Calculated properties

r²SCAN run on rock salt niobium(IV) carbide (space group Fm-3m, no. 225) finished: volume = 11.2 A^3/atom [lab value: volume = 11.16 Å³/atom (diffraction)]
r²SCAN run on Y2CrO5 (space group Pnma, no. 62) finished: formation energy from the elements = -3.26 eV/atom
r²SCAN run on MgZn3Sb4 (space group P21, no. 4), temperature: 300 finished: κ_L,c(300 K) from DFT (r2SCAN) + phonon BTE = 1.84 W/m-K
HSE06 run on SrCaTa2O4N2 (space group P21) finished: calculated smallest valence-to-conduction band separation at the same k-point = 3.13 eV, calculated band gap including spin-orbit coupling = 2.80 eV, crystal density = 7.64 g/cm^3, energy relative to competing phases = 19 meV atom⁻¹ [lab value: SrCaTa2O4N2 (alloy, I4/mcm): band gap = 2.35 eV (diffuse reflectance)]